Computed values

trigonal Te in P3121 by DFT-LDA -> volume 31.0 Å³ per atom; vs experimental value: volume 33.99 Å³/atom (diffraction)
(11$\bar{2}$0)-oriented rhombohedral ordered CsBr$_{0.5}$Cl$_{0.5}$ surface in R$\bar{3}$m, 10.0-Å-thick slab by LAK -> E$_{vac}$ − E$_{VBM}$ 5.69 eV
cubic LaB$_6$ (lanthanum boride) in Pm$\bar{3}$m, neutral point defect $\mathrm{B_{i}}$, cell size N$_{atoms}$ = 28 by r²SCAN -> density of states within about 0.4 eV of the Fermi energy 0.130 states/eV per atom
tetragonal Mg$_3$ZnSe$_2$S$_2$ in P4/mmm by PBE+D3 (remark: doubtful: the cell and its end members may not have kept one structure) -> energy of mixing ΔE$_{mix}$ (reference states: Mg$_3$ZnS$_4$ and Mg$_3$ZnSe$_4$, both in space group Pm$\bar{3}$m) 9.784 meV/atom
monoclinic CuAl$_3$ intermetallic in C2/m, (010) slab, 8.3-Å-thick slab by PW91 (remark: doubtful) -> density of states within about 0.2 eV of the Fermi energy 0.351 states/eV per atom
(100)-oriented orthorhombic ordered Ga$_{0.6}$Al$_{0.4}$As surface in Imm2, 6.1-Å-thick slab by HSE06@PBE -> calculated direct band gap 1.189 eV; vs experimental value: Ga0.6Al0.4As (alloy, F-43m): band gap 1.92 eV (film, 296 K, band-edge photoluminescence peak energy, composition by AES)
SrCa2AsBr3 in P4/mmm by GGA-PBEsol -> m$_e$* 0.38 m₀
orthorhombic TlGaTeSe in Ima2 by r²SCAN -> directionally averaged hole effective mass (harmonic mean) 0.574 m₀, highest Γ-point phonon frequency of the simulation cell 254.4 cm⁻¹, energy of mixing ΔE$_{mix}$ (reference states: TlGaTe$_2$ and TlGaSe$_2$, both in space group I4/mcm) 13.23 meV/atom
TaW$_3$S$_8$ (tantalum tungsten sulfide), nanosheet by GGA-PBE (remark: doubtful: the cell and its end members may not have kept one structure) -> alloy formation energy referenced to the corresponding TaS$_2$ and WS$_2$ sheets 11.77 meV/atom
CaHfIrZn in F-43m, (110) surface, 7.0 Å film by RPBE -> density of states within about 0.2 eV of the Fermi energy 0.594 states/eV per atom
orthorhombic Ga$_2$AlP$_3$ (gallium aluminum phosphide) in Imm2, (010) slab, 11.7-Å-thick slab by HSE06@PBE -> EA 4.08 eV
orthorhombic HfWO$_4$ (hafnium tungsten oxide) in Cmmm, (010) slab, 10.4-Å-thick slab by PET-OMat-S (machine-learned potential) -> surface formation energy 1.16 J m-2
rhombohedral Sb$_2$S$_3$ in R$\bar{3}$m, nanosheet, 2-layer stack by PBE+D3(BJ) -> EA 5.13 eV
orthorhombic NaCd intermetallic in Pmmn, (010) slab, 10.5-Å-thick slab by GGA-PBEsol -> average nearest-neighbor distance ⟨d$_{NN}$⟩ 3.070 Å, slab thickness d between the centres of the outermost atoms 9.450 Å, minimum interatomic distance 2.994 Å
baddeleyite-type TiO$_2$ by GGA-PBEsol -> volume 9.5 Å³ per atom; vs experimental value: volume 8.68 Å³/atom (diffraction)
(11$\bar{2}$0)-oriented hexagonal ordered Rb$_3$P$_{0.5}$As$_{0.5}$ surface in P$\bar{6}$m2, 12.2-Å-thick slab by GGA-PBE (remark: doubtful: the cells may differ in a second way, such as a distortion that only some of them made, so their differences needn't come from the stated change) -> density of states within about 0.2 eV of the Fermi energy 0.231 states/eV per atom